First-principles data

Within G0W0@r2SCAN, plus r2SCAN's shift by spin-orbit coupling, B20 osmium monosilicide (structure from r2SCAN relaxation) is found to have a calculated energy gap of 0.5 eV. In experiments on it, the band gap is 0.34 eV (cubic). CoF2 in P42/mnm was studied in HSEsol, where its calculated energy gap equals 4.7 eV. Within PBE+D3, TlTiO(PO4) (thallium titanyl phosphate) in Pna21 (remark: D3 may have made this false) is found to have a calculated energy gap of 2.7 eV. Within BEEF-vdW, orthorhombic iridium monosilicide is found to have a calculated energy gap of 0.0 eV. Within PBE0, LaCuOSe in P4/nmm is found to have a calculated energy gap of 3.4 eV. Measurements on it find a band gap of 2.8 eV (powder, diffuse reflectance absorption edge). Within r2SCAN0, FeGa3 (iron trigallide) in P42/mnm (structure from r2SCAN relaxation) is found to have a calculated energy gap of 1.8 eV. Within HSE06+D3, NH6AsO4 (monoammonium arsenate) in I-42d is found to have a calculated energy gap of 6.4 eV. Within r2SCANh, diamond cubic Si in Fd-3m (on the r2SCAN structure) is found to have a calculated energy gap of 1.2 eV. Experimentally, it has a band gap of 1.1 eV (diamond cubic). Within HISS, rhombohedral antimony(III) iodide (using the r2SCAN-rVV10 relaxed structure) is found to have a calculated energy gap of 2.8 eV. Experiment gives SbI3 (R-3) a band gap of 2.3 eV. Within DFT (PBEsol), KBiSe2 in R-3m is found to have a calculated energy gap of 1.1 eV. Experimentally, it has a band gap of 1.09 eV (powder, diffuse reflectance). Within B3LYP, D-type dierbium trisulfide (structure from r2SCAN relaxation) (remark: 4f levels left out) is found to have a calculated energy gap of 2.8 eV. In experiments on it, the band gap is 2.58 eV (monoclinic, single crystal). Within r2SCAN0, monoclinic samarium sesquioxide (remark: 4f levels left out) is found to have a calculated energy gap of 6.4 eV. In experiments on Sm2O3 (B-form, C2/m), the optical gap is 5.04 eV (film, 298 K, UV absorption edge). Within HSE06 with spin-orbit coupling, orthorhombic bismuth orthotantalate (structure from r2SCAN relaxation) is found to have a calculated energy gap of 4.2 eV. Measurements on BiTaO4 (P-1) find a band gap of 2.77 eV (powder, UV-visible diffuse reflectance). Within B3LYP, PRbSe6 in Pca21 (using the r2SCAN-rVV10 relaxed structure) (remark: it relaxed far from the starting structure) is found to have a calculated energy gap of 3.0 eV. KFeO2 (potassium monoferrite) in Pbca was studied in LAK, where its calculated energy gap equals 3.2 eV. Within r2SCAN0, α-elemental tin in Fd-3m is found to have a calculated energy gap of 0.5 eV. In experiments on it, the band gap is 0.0 eV (α, 0 K). Within DD-RSH-CAM with spin-orbit coupling, double perovskite lanthanum magnesium titanate (structure from r2SCAN relaxation) is found to have a calculated energy gap of 6.2 eV. Within rVV10, InF3 in R-3c is found to have a calculated energy gap of 3.8 eV. In experiments on InF3 (R-3c), the band gap is 8.2 eV. Within BLYP, CdCs2Ge3Se8 in P212121 (remark: it relaxed far from the starting structure) is found to have a calculated energy gap of 1.4 eV. Experimentally, it has a band gap of 2.49 eV (orthorhombic). tetragonal scheelite bismuth vanadium tetraoxide was studied in B3LYP, where its calculated energy gap equals 3.8 eV. Ge2Na2S6Zn in Cc (structure from r2SCAN relaxation) was studied in HSE06 with spin-orbit coupling, where its calculated energy gap equals 3.5 eV. As measured, it has a band gap of 3.25 eV. hexagonal LaBr3 in P63/m (on the r2SCAN+rVV10 structure) was studied in PBE0, where its calculated energy gap equals 5.4 eV. Experiment gives it a band gap of 5.3 eV. Within LC-ωPBE, Cs2Se8Sn3Zn in P212121 (using the r2SCAN-rVV10 relaxed structure) is found to have a calculated energy gap of 6.6 eV. Measurements on it find a band gap of 2.12 eV (orthorhombic). Within HISS, M'-yttrium orthotantalate (structure from r2SCAN relaxation) is found to have a calculated energy gap of 6.5 eV. Experiment gives it an optical gap of 5.1 eV (at an unstated temperature, from absorption and luminescence, on a powder). Ni3TeO6 (trinickel tellurate) in R3 (r2SCAN+U relaxed structure) was studied in PBE0, where its calculated energy gap equals 4.1 eV. As measured, Ni3TeO6 (R3) has a band gap of 2.6 eV (single crystal, optical transmittance). NaS2Yb in R-3m was studied in optB88-vdW, where its calculated energy gap equals 0.0 eV. Experiment gives it an optical gap of 2.7 eV (roughly, at an unstated temperature, by optical absorption). Within vdW-DF-cx, Ag7AsS6 in P213 is found to have a calculated energy gap of 0.4 eV. Within DFT (PBEsol), cubic SrF2 in Fm-3m is found to have a calculated energy gap of 6.9 eV. Within HSE06+D3, InSb (indium monoantimonide) is found to have a calculated energy gap of 0.6 eV. When it is measured, the band gap is 0.17 eV (ZnS type, 298 K). Li2In2SiSe6 in Cc (on the r2SCAN+rVV10 structure) was studied in mTASK, where its calculated energy gap equals 3.2 eV. When it is measured, the band gap is 2.54 eV (powder). AsClHg3S4 in P63mc (structure from r2SCAN relaxation) was studied in G0W0@HSE06, where its calculated energy gap equals 2.9 eV. Experimentally, it has an optical gap of 2.41 eV (taken as an indirect gap, at room temperature, from a Tauc plot of absorption, on a single crystal). Within HSE06 hybrid DFT, cubic rubidium hexaiodotellurate(IV) is found to have a calculated energy gap of 2.0 eV. In experiments on Rb2TeI6 (P4/mnc), the optical gap is 1.43 eV (optical).